According to r2SCAN meta-GGA, Ta3FeB7 (Cmcm, orthorhombic) has a modulus of rigidity of 216 GPa, an E of 526 GPa, a Poisson ratio of 0.22, a volumetric mass density of 11.4 g/cc, a bulk modulus B of 314 GPa and an elastic anisotropy (universal index) of 0.01.

According to r2SCAN meta-GGA, orthorhombic perovskite sodium magnesium trifluoride has a modulus of rigidity of 47.0 GPa, an E of 117 GPa, a Poisson ratio of 0.25, a volumetric mass density of 3.12 g/cc, a bulk modulus B of 77.9 GPa and an elastic anisotropy (universal index) of 0.07. In experiments on NaMgF3 (Pnma), the shear modulus is 46.7 GPa (single crystal, Brillouin spectroscopy), the density is 3.03 g/cm³ (neighborite, measured specific gravity) and the bulk modulus is 81 GPa (orthorhombic perovskite, powder, XRD equation of state).

At the r2SCAN meta-GGA level, CrThS3 (Pnma, orthorhombic) shows a modulus of rigidity of 39.3 GPa, an E of 101 GPa, a Poisson ratio of 0.29, a volumetric mass density of 6.07 g/cc, a bulk modulus B of 77.5 GPa and an elastic anisotropy (universal index) of 0.38.

According to r2SCAN meta-GGA, Y2Ir4AlSi3 (P-4m2, tetragonal) has a modulus of rigidity of 57.4 GPa, an E of 156 GPa, a Poisson ratio of 0.36, a volumetric mass density of 10.5 g/cc, a bulk modulus B of 186 GPa and an elastic anisotropy (universal index) of 0.42.

At the r2SCAN+rVV10 level, GaPSe2S2 (P1, triclinic) shows a modulus of rigidity of 18.1 GPa, an E of 44.5 GPa, a Poisson ratio of 0.23, a volumetric mass density of 3.73 g/cc, a bulk modulus B of 26.0 GPa and an elastic anisotropy (universal index) of 2.8.

According to r2SCAN meta-GGA, ScZr2Sn (Cmcm, orthorhombic) has a modulus of rigidity of 44.8 GPa, an E of 114 GPa, a Poisson ratio of 0.27, a volumetric mass density of 6.03 g/cc, a bulk modulus B of 81.6 GPa and an elastic anisotropy (universal index) of 0.74.

At the r2SCAN meta-GGA level, Ti4MnCo3 (P4/mmm, tetragonal) shows a modulus of rigidity of 87.3 GPa, an E of 223 GPa, a Poisson ratio of 0.28, a volumetric mass density of 6.66 g/cc, a bulk modulus B of 168 GPa and an elastic anisotropy (universal index) of 0.13.

At the r2SCAN+rVV10 level, C4H12CaO10 (P-1, triclinic) shows a modulus of rigidity of 12.1 GPa, an E of 32.8 GPa, a Poisson ratio of 0.36, a volumetric mass density of 1.87 g/cc, a bulk modulus B of 34.7 GPa and an elastic anisotropy (universal index) of 3.5.

According to r2SCAN+U, MnMoO3(SeO3)·H2O (P-1) has a modulus of rigidity of 27.7 GPa, an E of 70.7 GPa, a Poisson ratio of 0.27, a volumetric mass density of 4.00 g/cc, a bulk modulus B of 46.2 GPa and an elastic anisotropy (universal index) of 1.3.

According to r2SCAN meta-GGA, CrPt4Cu3 (I4/mmm, tetragonal) has a modulus of rigidity of 74.5 GPa, an E of 200 GPa, a Poisson ratio of 0.34, a volumetric mass density of 15.5 g/cc, a bulk modulus B of 209 GPa and an elastic anisotropy (universal index) of 0.88.

At the r2SCAN meta-GGA level, MoZnAl2 (I4/mmm, tetragonal) shows a modulus of rigidity of 114 GPa, an E of 274 GPa, a Poisson ratio of 0.20, a volumetric mass density of 6.11 g/cc, a bulk modulus B of 154 GPa and an elastic anisotropy (universal index) of 0.67.

At the r2SCAN meta-GGA level, ScInSeS (R3m) shows a modulus of rigidity of 20.0 GPa, an E of 49.4 GPa, a Poisson ratio of 0.24, a volumetric mass density of 4.60 g/cc, a bulk modulus B of 30.3 GPa and an elastic anisotropy (universal index) of 1.1.

At the r2SCAN meta-GGA level, Zr3Se4 (Cmmm) shows a modulus of rigidity of 41.9 GPa, an E of 108 GPa, a Poisson ratio of 0.29, a volumetric mass density of 6.24 g/cc, a bulk modulus B of 86.1 GPa and an elastic anisotropy (universal index) of 2.6.

At the r2SCAN meta-GGA level, LaMgPd4Ga2 (R-3m, rhombohedral) shows a modulus of rigidity of 29.8 GPa, an E of 81.8 GPa, a Poisson ratio of 0.37, a volumetric mass density of 8.47 g/cc, a bulk modulus B of 106 GPa and an elastic anisotropy (universal index) of 0.74.

At the r2SCAN+U level, Li2CrTc3O8 (R3m, rhombohedral) shows a modulus of rigidity of 80.1 GPa, an E of 207 GPa, a Poisson ratio of 0.29, a volumetric mass density of 5.63 g/cc, a bulk modulus B of 165 GPa and an elastic anisotropy (universal index) of 0.40.

At the r2SCAN meta-GGA level, ScIr3B2 (P6/mmm, hexagonal) shows a modulus of rigidity of 150 GPa, an E of 380 GPa, a Poisson ratio of 0.27, a volumetric mass density of 13.9 g/cc, a bulk modulus B of 273 GPa and an elastic anisotropy (universal index) of 0.01.